DFT results

Formula	Space group	System	Theory	Remark	Result	experiment
orthorhombic AlIn₂P₂As	Imm2, #44	-	PBE	-	mean electron mass 0.09 electron masses	-
KNaLi2Se2	P4mm	-1% biaxial strain in the (001) plane	PBE	-	lattice constant a 4.322 Å; lattice constant c 7.321 Å; density 2.841 g/cm³; mean distance to the nearest neighbour 2.797 Å; shortest distance from Na to its first shell of neighbours 3.159 Å	-
tetragonal In₆P₃As₂Sb	P4̄m2, #115	-1.2% uniaxial strain along [110]	PBEsol	-	computed band gap 0.00 eV	-
InBiSe₃	-	two-dimensional (2D) nanosheet	TPSS	doubtful	electron affinity 4.51 eV	-
MgZn2O3	Cmc21	-	HSE06@PBE	-	computed smallest direct gap 3.088 eV	MgZn2O3 (alloy, P63mc): band gap = 3.99 eV (film, optical transmission)
orthorhombic Al₂LuLaO₆	Imm2, #44	-	WC	-	volume 10.5 Å³ per atom	-
tetragonal In₂Ba	P4/nmm, #129	-1.5% uniaxial strain along [110]	r2SCAN	-	volume 34.2 Å³ per atom	-
rhombohedral CuTi	R3̄m, #166	-	EAM (force field)	doubtful: it relaxed to a cell whose proportions differ from the given one's by over 8%; without LO-TO splitting	top optical phonon 284 cm⁻¹	-
hexagonal Mn₂PAs	P6̄m2, #187	-	LDA	-	density of states within about 0.2 eV of the Fermi level 0.707 states/eV per atom; mean Fermi velocity 3.278 10⁵ m/s; spin polarisation near the Fermi level -15.90 %; largest spin moment on one atom 2.408 μB	-
TaSF2	P4/mmm	+2% biaxial strain in the (001) plane	PET-MAD-S 1.6 (machine-learned potential)	-	energy relative to the unstrained cell 12.34 meV/atom; mean in-plane stress, positive in tension 4.906 GPa	-
tetragonal WTaC₂	P4/mmm, #123	+2.4% biaxial strain in the (100) plane	r2SCAN	doubtful	energy relative to the unstrained cell 24.27 meV/atom	-
Fe2Si5	P4/mmm	-1.5% biaxial strain in the (001) plane	PBE	-	volume 12.9 Å³ per atom	-
rutile (titanium dioxide)	-	-	PBE	doubtful: it includes the strain energy of another functional's geometry	energy of formation -2.99 eV per atom	formation enthalpy = -944.6 kJ/mol, or -3.2633 eV/atom (rutile, 298.15 K)
SrPbRu2O6	Pmma	Pmma order with 33% unlike pairs	PBE	-	net moment 0.37 μB per atom	-
monoclinic Sn₃CuAu₂	C2/m, #12	-	PET-MAD-S 1.6 (machine-learned potential)	-	lowest optical phonon at the zone centre (negative if imaginary) 34.44 cm⁻¹	-
InGa3Se3S	P3m1	+2% biaxial strain in the (0001) plane	r2SCAN+D3(BJ)	-	lattice constant a 3.845 Å; lattice constant c 15.94 Å; density 4.823 g/cm³; mean distance to the nearest neighbour 2.484 Å; shortest distance from Ga to its first shell of neighbours 2.416 Å; longest distance from Ga to its first shell of neighbours 2.614 Å	-
NaTl-type ZnLi	Fd3̄m, #227	-	RPBE	-	energy of formation -0.20 eV per atom	-
PdNiGeSi	P21/m	-	PET-OMat-S (machine-learned potential)	-	bulk modulus 136 GPa	-
monoclinic Te₈Se	C2, #5	-	LDA	doubtful	shear modulus (Hill average) 26.20 GPa; Young's modulus (Hill average) 65.57 GPa; Poisson's ratio (Hill average) 0.252; longitudinal speed of sound in a polycrystal 3.478 km/s; transverse speed of sound in a polycrystal 2.003 km/s; elastic Debye temperature 210.6 K	-
sigma-AlTa₂	P4₂/mnm, #136	at 10 GPa	EAM (force field)	-	volume 17.0 Å³ per atom	-
orthorhombic Sn₂SSe	Amm2, #38	-	rev-vdW-DF2	-	energy of formation -0.52 eV per atom	-
monoclinic SiGe₂P₄	P2₁/m, #11	-	PET-MAD-S 1.6 (machine-learned potential)	without LO-TO splitting	top optical phonon 505 cm⁻¹	-
trigonal SnHfS₄	P3̄m1, #164	-	LDA	-	mean electron mass 0.42 electron masses	-
cubic V₃TaC₄	Pm3̄m, #221	-	r2SCAN	-	bulk modulus 320 GPa	-
hexagonal CdPbSe₂	P6̄m2, #187	-	PBE+D3(BJ)	-	density 5.933 g/cm³; mean distance to the nearest neighbour 2.700 Å; lattice constant a 4.313 Å; lattice constant c 16.59 Å; mean distance from the Se site to its 3 nearest neighbours 2.700 Å	-
AgBSi	P63/mmc	-	LDA	-	density of states within about 0.2 eV of the Fermi level 0.150 states/eV per atom	-
trigonal Sc₃C₂I	P3̄m1, #164	-	SevenNet-0 (machine-learned potential)	-	energy of formation -0.85 eV per atom	-
NaLiS2	P63/mmc	+1.6% uniaxial strain along [1-100]	PET-OMAD-S (machine-learned potential)	-	energy relative to the unstrained cell 0.631 meV/atom; uniaxial stress, positive in tension 0.663 GPa	-
orthorhombic GeBi₂Se₂Te₂	Imm2, #44	-	PBEsol	-	volume 31.0 Å³ per atom	-
rhombohedral Nb₄HfC₅	R3̄m, #166	+1.2% biaxial strain in the (0001) plane	MACE-MPA-0 (machine-learned potential)	-	volume 11.8 Å³ per atom	-
monoclinic GeSi₂	C2/m, #12	+1.2% uniaxial strain along [100]	MACE-MPA-0 (machine-learned potential)	-	volume 21.4 Å³ per atom	-
hexagonal V₃Ag₂S₆Te	P6̄2m, #189	-	PBEsol	-	volume 16.9 Å³ per atom	volume = 17.74 Å³/atom (293 K, diffraction)